Lattice constant c: theory against experiment

NaTbS2 (R-3m): calculated: PBEsol 19.71 Å | lab: 19.87 Å (α-NaFeO2 type, X-ray diffraction); 19.919 Å (powder, diffraction)
Ni3Sn-type LaAl3 (P63/mmc): calculated: PBEsol 4.599 Å; HSE06 4.526 Å; PBE 4.601 Å | lab: 4.616 Å (Ni3Sn type, X-ray powder diffraction); 4.609 Å (hexagonal, Mg3Cd type)
rhombohedral alite (Ca3SiO5): calculated: r²SCAN 25.14 Å; PBE 25.42 Å; PBEsol 25.06 Å | lab: 25.56 Å (hatrurite); 25 Å (rhombohedral)
CsSbP2O8 (P-3): calculated: r²SCAN 9.242 Å; PBEsol 9.208 Å | lab: 9.226 Å (293 K, diffraction)
TbNi2Si2 (I4/mmm): calculated: PBEsol 9.436 Å | lab: 9.542 Å (diffraction); 9.54 Å (diffraction)
CsBC4N4 (I41/a): calculated: r²SCAN 15.2 Å | lab: 15.34 Å (293 K, diffraction)
GdZnPO (R-3m): calculated: PBEsol 30.18 Å | lab: 30.548 Å; 30.531 Å (single crystal, 300 K, single-crystal X-ray diffraction)
europium-intercalated graphite (EuC6): calculated: PBEsol 9.337 Å | lab: 9.73 Å (first-stage intercalation compound, hexagonal, diffraction); 9.761 Å (powder X-ray diffraction); 9.745 Å (first-stage intercalation compound, hexagonal, diffraction)
PI3 (P63): calculated: r²SCAN+D3(BJ) 7.386 Å | lab: 7.44 Å (hexagonal)
UIrSn (P-62m): calculated: PBEsol 4.025 Å | lab: 4.01 Å (Fe2P type, X-ray diffraction)
RbMnBi (P4/nmm): calculated: rev-vdW-DF2 8.625 Å; r²SCAN 8.671 Å | lab: 8.542 Å (powder, 4.2 K, neutron diffraction)
hollandite KRu4O8: calculated: PBE 3.165 Å | lab: 3.131 Å (diffraction); 3.127 Å (diffraction); 3.135 Å (powder, X-ray diffraction)